Simulation summary

| Formula | Space group | Case | Method | Remark | Result | expt. |
|---|---|---|---|---|---|---|
| Ru2Al3 | I4/mmm | (001) surface, 21.5 Å film | LDA (VWN) | doubtful | electronic DOS in a window of about ±0.2 eV centered on the Fermi energy 0.240 states/eV per atom | - |
| trigonal SnReS₃Se | No. 156 | - | DFT (LDA) | - | electronic DOS in a window of about ±0.4 eV centered on the Fermi energy 0.471 states/eV per atom | - |
| rock-salt SrTe | Fm-3m | - | HSEsol | - | theoretical minimum vertical band gap 3.164 eV | smallest direct gap 3.6 eV (optical spectroscopy) |
| rhombohedral Cd₂Hg₂ZnTe₅ | No. 160 | - | MACE-MPA-0 (machine-learned potential) | - | bulk modulus 36 GPa | - |